Calculated properties

r²SCAN predicts that Ru3CuNi2Pt2 (No. 69) (+2% biaxial strain in the (001) plane, other dimensions held) (remark: without LO-TO splitting) has a top zone-centre optical mode of 237 cm-1. PET-OMat-S+D3(BJ) (machine-learned potential) predicts that ZnCd2Mg2Te5 (No. 160) (remark: without LO-TO splitting) has a top zone-centre optical mode of 281 cm-1. r²SCAN gives RuRh3 (No. 221) (remark: without LO-TO splitting) a top zone-centre optical mode of 216 cm-1. rev-vdW-DF2 predicts that SbNO (No. 9) (+0.5% biaxial strain in the (001) plane) (remark: doubtful: it relaxed to a cell whose proportions differ from the given one's by over 8%; without LO-TO splitting) has a top zone-centre optical mode of 736 cm-1. r²SCAN gives Co2ZrCa (No. 123) (on the lattice of CaZrIr2) (remark: without LO-TO splitting) a top zone-centre optical mode of 211 cm-1. HSE gives CdAg2I4 (No. 121) (+1.2% biaxial strain in the (100) plane) (remark: without LO-TO splitting) a top zone-centre optical mode of 138 cm-1. In experiments on C (P63/mmc), the highest zone-centre phonon is 1588 cm⁻¹ (graphite, E1u infrared-active mode, infrared spectroscopy). rev-vdW-DF2 predicts that 2H graphite (C) (started as P63/mmc) (remark: without LO-TO splitting) has a top zone-centre optical mode of 1566 cm-1. Experimentally, Al4C3 (R-3m) has a highest zone-centre phonon of 864 cm⁻¹ (the highest of six Raman-active modes, at room temperature, by Raman spectroscopy, on a powder). GGA-PBEsol gives rhombohedral Al4C3 (No. 166) (-2.4% uniaxial strain along [11-20]) (remark: without LO-TO splitting) a top zone-centre optical mode of 856 cm-1. r²SCAN+D3(BJ) gives CuLuO2 (No. 194) (remark: without LO-TO splitting) a top zone-centre optical mode of 751 cm-1. HSE gives Mg2CdHgTe4 (Pm) (remark: without LO-TO splitting) a top zone-centre optical mode of 265 cm-1. GGA-PBEsol predicts that ZnCdS2 (No. 160) (remark: without LO-TO splitting) has a top zone-centre optical mode of 334 cm-1. PET-OMat-S+D3(BJ) (machine-learned potential) predicts that BaCaAs2 (P-6m2) (+2% uniaxial strain along [1-100]) (remark: without LO-TO splitting) has a top zone-centre optical mode of 209 cm-1. GGA-PBEsol predicts that NbHfSc2Ge2 (No. 115) (remark: without LO-TO splitting) has a top zone-centre optical mode of 249 cm-1. r²SCAN gives ZrHfGe2O8 (Immm) (at 5 GPa) (remark: without LO-TO splitting) a top zone-centre optical mode of 839 cm-1. PET-OMat-S (machine-learned potential) gives CuAuYMg (No. 216) (remark: without LO-TO splitting) a top zone-centre optical mode of 210 cm-1. HSE predicts that Ga2ZnPdLa (No. 119) (remark: without LO-TO splitting) has a top zone-centre optical mode of 207 cm-1. r²SCAN predicts that SrYAgSe3 (Cmcm) (remark: without LO-TO splitting) has a top zone-centre optical mode of 191 cm-1. PET-OMAD-S (machine-learned potential) gives Al2Ga2P2NSb (Pmm2) (remark: without LO-TO splitting) a top zone-centre optical mode of 508 cm-1. As measured, unstrained ZrS2 (1T trigonal (phase I), P-3m1) has a highest zone-centre phonon of 332.7 cm⁻¹ (powder, Raman scattering). r²SCAN+rVV10 predicts that ZrS2 (No. 186) (on the lattice of VS2) (remark: without LO-TO splitting) has a top zone-centre optical mode of 420 cm-1. GGA-PBEsol gives Ga4AsSb3 (P-4m2) (remark: without LO-TO splitting) a top zone-centre optical mode of 237 cm-1. CHGNet 0.3.0 (machine-learned potential) gives SnCdS2 (No. 12) (+2.4% biaxial strain in the (001) plane, other dimensions held) (remark: without LO-TO splitting) a top zone-centre optical mode of 174 cm-1. PET-OMat-S (machine-learned potential) gives MnCoTe (F-43m) (+1.5% uniaxial strain along [111]) (remark: without LO-TO splitting) a top zone-centre optical mode of 229 cm-1. SevenNet-l3i5+D3(BJ) (machine-learned potential) gives CaClI (No. 12) (remark: without LO-TO splitting) a top zone-centre optical mode of 229 cm-1. GGA-PBEsol predicts that Zn3PI3 (No. 6) (remark: without LO-TO splitting) has a top zone-centre optical mode of 383 cm-1. PET-MAD-S 1.6 (machine-learned potential) gives Zr2MoN (No. 71) (remark: without LO-TO splitting) a top zone-centre optical mode of 688 cm-1. HSE predicts that chalcopyrite CuBSe2 (-4.5% biaxial strain in the (100) plane, other dimensions held) (remark: without LO-TO splitting) has a top zone-centre optical mode of 679 cm-1. GGA-PBEsol gives Co2BaF6 (No. 162) (+0.8% uniaxial strain along [11-20]) (remark: without LO-TO splitting) a top zone-centre optical mode of 444 cm-1. r²SCAN+D3(BJ) predicts that HfAs2O6F2 (No. 164) (remark: without LO-TO splitting) has a top zone-centre optical mode of 1033 cm-1. GGA-PBEsol predicts that Rb2NaInI4 (P2/m) (-0.75% biaxial strain in the (100) plane) (remark: without LO-TO splitting) has a top zone-centre optical mode of 117 cm-1. r²SCAN predicts that La6As3P (No. 8) (+0.5% uniaxial strain along [100]) (remark: without LO-TO splitting) has a top zone-centre optical mode of 246 cm-1. LDA predicts that Al3P2Sb (No. 119) (on the lattice of Al3P2As) (remark: without LO-TO splitting) has a top zone-centre optical mode of 462 cm-1. GGA-PBEsol gives Ag2Rh5 (I4/mmm) (+1% uniaxial strain along [001]) (remark: without LO-TO splitting) a top zone-centre optical mode of 236 cm-1.